| crystal | space group | case | method | mean atomic volume [A^3/atom] | observed |
|---|---|---|---|---|---|
| Sr2CaTeO6 | C2/m, No. 12 | - | DFT-PBEsol | 13.9 | Sr2CaTeO6 (P21/c): volume 13.91 Å³/atom (diffraction) |
| ZrTiSi2 | Pmn21, No. 31 | -1.5% [010] uniaxial strain | PET-OMAD-S (machine-learned potential) | 15.8 | - |